DFT results

Q: What does r²SCAN give for the (11-20) surface of CdGaPS (R3m)?
A: The surface energy per unit area is 0.61 J/m².

Q: What does r²SCAN give for 1T-tantalum(IV) sulfide (P-3m1)?
A: The mean atomic volume is 20.4 Å^3/atom.
Measurements on TaS2 (Fmm2) find a volume of 35.06 Å³/atom (diffraction).

Task: estimate the r²SCAN result for TiPdSi(001) (Pnma).
Answer: surface energy per unit area 2.24 J/m²

Q: What does the study of doping limits (r2SCAN, against HSE06's band edges) give for Cu2ZnGeTe2S2 (P1)?
A: The lowest Fermi level attainable by p-type doping, referenced to the VBM is 0.00 eV and the n-type doping limit below the CBM is 0.73 eV.